1. TaNi5 (space group Cmmm): r²SCAN net magnetic moment μ 0.00 μB/atom
2. MgZr2O5 (space group Cmcm): r²SCAN net magnetic moment μ 0.00 μB/atom
3. ScFeOs2Al2 (space group P-3m1): r²SCAN net magnetic moment μ 0.00 μB/atom
4. KSc2Ta3N6 (space group P-6m2): r²SCAN (remark: the magnetic order is undecided) net magnetic moment μ 0.09 μB/atom
5. Co3Ir (space group C2/m): r²SCAN net magnetic moment μ 1.53 μB/atom
6. CsSc3HfS6 (space group P2_1/m): r²SCAN net magnetic moment μ 0.00 μB/atom
7. trippkeite copper(II) metaarsenite: r²SCAN net magnetic moment μ 0.14 μB/atom [measured: saturation moment per atom = 0.15 μB (tetragonal trippkeite (schafarzikite type), 1.85 K, SQUID magnetization)]
8. Ag15Co15Pt2InSbO38 (space group P3): r2SCAN+U+rVV10 net magnetic moment μ 0.00 μB/atom
9. Sc7O6N3 (space group P-31m): r²SCAN net magnetic moment μ 0.00 μB/atom
10. Zr10Rh9Bi10 (space group C222): r²SCAN net magnetic moment μ 0.00 μB/atom
11. NaSbTe2 (space group Fd-3m): r2SCAN+rVV10 net magnetic moment μ 0.00 μB/atom
12. CuBe2GaTe4 (space group I-4): HSE06+D3 net magnetic moment μ 0.00 μB/atom
13. Ir3Sn7 (space group Im-3m): r²SCAN net magnetic moment μ 0.00 μB/atom
14. Ag6Mn5FeF36 (space group P-1): r2SCAN+U (remark: the magnetic order is undecided) net magnetic moment μ 0.27 μB/atom
15. ordered Ta0.5Nb0.5Si2 (space group P6_222): r2SCAN+rVV10 net magnetic moment μ 0.00 μB/atom
16. thallium antimony sulfide (space group R-3): r²SCAN net magnetic moment μ 0.00 μB/atom
17. SrNi4Sb2 (space group I4/mcm): r²SCAN net magnetic moment μ 0.00 μB/atom
18. CsHf12B27 (space group P6/mmm): r²SCAN net magnetic moment μ 0.00 μB/atom
19. chalcopyrite CuBS2: r2SCANh net magnetic moment μ 0.00 μB/atom
20. Mg4Fe7Cr(SO4)8F8 (space group P-1): r2SCAN+U net magnetic moment μ 0.00 μB/atom
21. W5Ni2Rh2Ir7 (space group Pm): r²SCAN net magnetic moment μ 0.00 μB/atom
22. ScNbF7 (space group P4_2nm): BEEF-vdW (remark: the magnetic order is undecided) net magnetic moment μ 0.00 μB/atom
23. Co2NiPt3 (space group P21/m): r²SCAN net magnetic moment μ 1.04 μB/atom
24. Mo3GaSi5 (space group C2): r²SCAN net magnetic moment μ 0.00 μB/atom